- ordered Hf0.5Ti0.5O2 in I41/amd: HSE03 computed band-gap energy 5.01 eV; vs lab value: Hf0.5Ti0.5O2 (orthorhombic, Pbcn): optical gap = 3.42 eV (film, annealed, indirect allowed transition, XPS Hf:Ti 0.38:0.62, optical absorption)
- Ga6As in R-3m: PW91 computed band-gap energy 0.00 eV
- ordered In0.5Ga0.5Se in P-3m1, (0001)-plane biaxial strain: +2.4%, cell clamped out of plane: HSEsol computed band-gap energy 0.71 eV
- Cd3F2Br2Cl2 in Fmmm, +1% [001] uniaxial strain, lateral dimensions fixed: HSE06@PBE computed band-gap energy 3.26 eV
- ordered Hf0.5Zr0.5SiO4 in C222: DFT (PBE) computed band-gap energy 3.63 eV
- ordered W0.5Mo0.5O3 in P4/n, +2% [100] uniaxial strain, lateral dimensions fixed: DFT (PBE) computed band-gap energy 0.48 eV
- 3R-MoSSe: GW (G₀W₀@PBE) computed band-gap energy 0.97 eV; vs lab value: MoSSe (P3m1): optical gap = 1.78 eV (film, 1 layer, 0 K, photoluminescence of the neutral exciton)
- ordered WSe1.75Te0.25 in P3m1, +1% (0001) biaxial strain: PBE+D3(BJ) computed band-gap energy 0.66 eV